Simulation summary

- Mo₅N₆Nb in C2/m, no. 12: PET-OMat-S (machine-learned potential) bulk modulus 334 GPa
- Al₂HfO₆Sr in I4̄2m, no. 121: DFT-PBE hole mass (harmonic mean over directions) 0.994 m_e
- AgCrS₂ in R3m, no. 160: LAK net moment 0.75 μB/atom
- SnS2 in Fd-3m: HSE06@PBE computed band gap 1.86 eV; vs observed: SnS2 (P-3m1): band gap 2.1 eV (n-type)
- Ga2AlAs3 in Imm2, -2% biaxial strain in the (001) plane: DFT (LDA) lowest optical phonon at the zone centre (negative if imaginary) 72.90 cm⁻¹
- SeSnTe, two-dimensional (2D) nanosheet: DFT (LDA) density of states within about 0.2 eV of the Fermi level 0.387 states/eV per atom
- Mg₃S₃SeZn in Pmm2, no. 25, -3% biaxial strain in the (001) plane: DFT-PBEsol lattice constant a 3.863 Å, lattice constant b 7.797 Å, lattice constant c 5.841 Å, density 2.959 g/cm³, mean distance to the nearest neighbour 2.395 Å, shortest distance from S to its first shell of neighbours 2.335 Å
- NbScSi₄ in I4/mmm, no. 139: PET-OMat-S (machine-learned potential) bulk modulus 109 GPa
- AsIn₂Sb in Ima2, no. 46: PET-OMat-S (machine-learned potential) volume 33.1 Å³/atom
- CoNiSi₄ in I4₁/amd, no. 141, -1.6% uniaxial strain along [110]: DFT-PBE volume 12.9 Å³/atom
- Cu₃Ti₂V in P3m1, no. 156, at 15 GPa: RPBE computed band gap 0.00 eV
- BC₂V in P3m1, no. 156: TPSS (remark: doubtful: it includes the strain energy of another functional's geometry) energy of formation 0.39 eV/atom
- Ga₅InN₆ in P3m1, no. 156, -1% biaxial strain in the (0001) plane: GFN1-xTB (tight binding) energy relative to the unstrained cell 1.699 meV/atom, mean in-plane stress, positive in tension -2.042 GPa
- Cd in Fm-3m: DFT-PBE bulk modulus 48 GPa; vs observed: Cd (P63/mmc): bulk modulus 48 GPa (polycrystal)
- Lu₂MgO₄ in I4/mmm, no. 139: AM05 (remark: doubtful: it includes the strain energy of another functional's geometry) energy of formation -3.04 eV/atom
- Al₂NP in R3m, no. 160: PBEsol0 computed band gap 0.82 eV
- Co₃Fe₂Ni₃ in Fmmm, no. 69: PET-OMat-S (machine-learned potential) (remark: without LO-TO splitting) top optical phonon 301 cm-1
- CuO, two-dimensional (2D) nanosheet, on the lattice of SnO: DFT-PBEsol work function 4.69 eV
- NiRu₃ in Immm, no. 71: DFT-PBEsol lattice constant a 2.749 Å, lattice constant b 4.244 Å, lattice constant c 8.785 Å, density 11.73 g/cm³, mean distance to the nearest neighbour 2.438 Å, shortest distance from Ni to its first shell of neighbours 2.407 Å
- HgPb₄Rh in I422, no. 97: SCAN density of states within about 0.2 eV of the Fermi level 0.554 states/eV per atom
- MnP-type FeP, +3% shear strain between [100] and [001]: PET-OMat-S (machine-learned potential) energy relative to the unstrained cell 4.592 meV/atom, shear stress 4.298 GPa
- InN₄ScY₂ in Cm, no. 8, -1% biaxial strain in the (001) plane: PBE0+D3(BJ)-ATM computed smallest direct gap 3.084 eV
- alpha-Bi₂Rh, +3% biaxial strain in the (001) plane: DFT (r2SCAN) lattice constant a 7.164 Å, lattice constant b 7.072 Å, lattice constant c 6.947 Å, density 11.19 g/cm³, mean distance to the nearest neighbour 2.735 Å, shortest distance from Rh to its first shell of neighbours 2.708 Å; vs observed: Bi2Rh (monoclinic alpha phase, P21/c): a = 6.924, b = 6.795, c = 6.959 Å (single crystal, single-crystal X-ray diffraction, on the paper's own axes); unstrained Bi2Rh (arsenopyrite, P21/c): density 11.79 g/cm³ (298 K)
- fresnoite (Ba₂O₈Si₂Ti), +3% biaxial strain in the (001) plane: MACE-MPA-0 (machine-learned potential) energy relative to the unstrained cell 18.03 meV/atom, mean in-plane stress, positive in tension 6.205 GPa
- Zr2TiNiSi4 in Pm, -3% uniaxial strain along [010], other dimensions held: DFT-PBE mean distance to the nearest neighbour 2.478 Å, shortest distance from Zr to its first shell of neighbours 2.666 Å, longest distance from Zr to its first shell of neighbours 3.479 Å
- Mo₂S₃Se in P3m1, no. 156, +3.6% uniaxial strain along [1-100], other dimensions held: PBE+D3(BJ) hole mass (harmonic mean over directions) 0.716 m_e, energy relative to the unstrained cell 14.20 meV/atom, uniaxial stress, positive in tension 7.041 GPa
- HfPtS₄ in P2/m, no. 10, +0.8% biaxial strain in the (001) plane: LDA (VWN) (remark: doubtful: it includes the strain energy of another functional's geometry) energy relative to the unstrained cell 3.202 meV/atom
- CoMn₃Te₄ in P3̄m1, no. 164: DFT-PBE (remark: not the ground state) volume 21.3 Å³/atom
- Co₃Fe₄Ni in Cmmm, no. 65, -1.5% biaxial strain in the (001) plane, other dimensions held: DFT (LDA) density of states within about 0.2 eV of the Fermi level 0.959 states/eV per atom, spin polarisation near the Fermi level -54.62 %, largest spin moment on one atom 2.586 μB, energy relative to the unstrained cell 8.951 meV/atom, mean in-plane stress, positive in tension -9.054 GPa
- zinc-blende GaSb in F4̄3m, no. 216: DFT-PBEsol bulk modulus 52 GPa; vs observed: bulk modulus 56.3 GPa (zincblende)
- S₄Se₃Zn₇ in R3m, no. 160: PBEsol+D3(BJ) hole mass (harmonic mean over directions) 0.388 m_e
- Na2CdF2Cl2 in P4/mmm: PET-MAD-S 1.6+D3(BJ) (machine-learned potential) lowest optical phonon at the zone centre (negative if imaginary) -122.2 cm⁻¹